When Li2SbAsO6 [R-3, No. 148] (R-3 ordering, 0% unlike pairs) is calculated with SevenNet-l3i5 (machine-learned potential), the atomic volume is 10.9 Å3/atom.
When Ti2NiAl3 [Pmm2] is calculated with MACE-MPA-0 (machine-learned potential) (remark: without LO-TO splitting), the highest Γ-point phonon frequency is 348 1/cm.
When Ti3Mo3C5 [Cm, No. 8] is calculated with AM05, the enthalpy of formation is -0.63 eV/atom.
When cubic perovskite SRO is calculated with DFT (PBEsol), the net spin moment is 0.30 μB per atom. Experimentally, SrRuO3 (orthorhombic perovskite, Pnma) has a saturation moment per atom of 0.28 μB.
When TiPt3Si3Ge [Pm, No. 6] (uniaxial strain ∥ [010]: -1%) is calculated with PET-MAD-S 1.6 (machine-learned potential), the atomic volume is 15.5 Å3/atom.
When Zn4SeSTe2 [P2/m] is calculated with DFT (PBEsol), the enthalpy of formation is -0.29 eV/atom.
We ran r2SCAN meta-GGA on Y3Sc4N7 [Cm, No. 8] and found that its minimum distance from Y to its nearest neighbors is 2.297 Å and its longest Y–neighbour distance in the first coordination sphere is 2.452 Å.
When Sn3SiGe5C9 [P31m, No. 157] (+1% biaxial strain parallel to (0001)) is calculated with HSE06@PBE, the calculated band gap Eg is 2.05 eV.
When Mo6CaS8 [R-3, No. 148] (uniaxial strain ∥ [0001]: -1.6%) is calculated with DFT (PBEsol), the total energy per atom referenced to zero strain is 2.915 meV atom⁻¹ and the stress along the uniaxial loading direction (positive for tension) is -3.207 GPa.
When Nb2TaN3 [P-6m2, No. 187] (under 4 GPa pressure) is calculated with PET-OMAD-S (machine-learned potential), the atomic volume is 10.5 Å3/atom.
When ScBi2TiO6 [R3] is calculated with SevenNet-l3i5 (machine-learned potential), the compression modulus is 54 GPa.
We ran DFT (PBEsol) on CoPtPdNi [Pm, No. 6] and found that its atomic volume is 12.8 Å3/atom.
When a sheet of AlCl3 (+2% biaxial strain in its plane) is calculated with DFT (PBE), the lowest q = 0 optical phonon frequency ν_opt (minus sign if imaginary) is 100.2 1/cm.
We ran r2SCAN meta-GGA on CuSn4 [Ccce, No. 68] (remark: doubtful) and found that its density of states within about 0.2 eV of the Fermi energy is 0.401 states/eV per atom.
When H2MnFeO4 [Pmc21, No. 26] (uniaxial strain ∥ [010]: -1.5%) is calculated with r2SCAN meta-GGA, the density of states within about 0.4 eV of the Fermi energy is 0.226 states/eV per atom, the degree of spin polarisation around EF is -100 %, the largest atomic spin magnetic moment is 3.991 μ_B, the total energy per atom referenced to zero strain is 1.019 meV atom⁻¹ and the stress along the uniaxial loading direction (positive for tension) is -2.217 GPa.
When CuPt-ordered InGaP2 [R3m] (+1% uniaxial strain along [0001]) is calculated with PET-OMat-S (machine-learned potential) (remark: without LO-TO splitting), the highest Γ-point phonon frequency is 332 1/cm. Experiment gives unstrained InGaP2 (alloy, F-43m) a highest zone-centre phonon of 372 cm⁻¹ (infrared transmission).
We ran DFT-LDA on ordered GaP0.25As0.5Sb0.25 [P3m1, No. 156] and found that its enthalpy of formation is -0.25 eV/atom.
We ran vdW-DF on ordered CdSe0.5Te0.5 [R-3m, No. 166] and found that its enthalpy of formation is -0.41 eV/atom.
When soda niter (sodium nitrate) (under 4 GPa pressure) is calculated with DFT (PBEsol), the CBM effective mass is 2.58 m₀.
When MgGdPb [Pnma, No. 62] is calculated with PBE+U, the net spin moment is 2.56 μB per atom.
When ScCu2AlO4 [C2/m] is calculated with DFT (PBEsol), the atomic volume is 11.3 Å3/atom.
We ran DFT (PBE) on Pt2ZnAg [P4/mmm, No. 123] and found that its compression modulus is 172 GPa.
We ran DFT (PBE) on NbMoCN [R3m, No. 160] and found that its enthalpy of formation is -0.46 eV/atom.
When Cs2In2Br3Cl3 [Fmm2] is calculated with DFT (PBEsol), the atomic volume is 34.5 Å3/atom.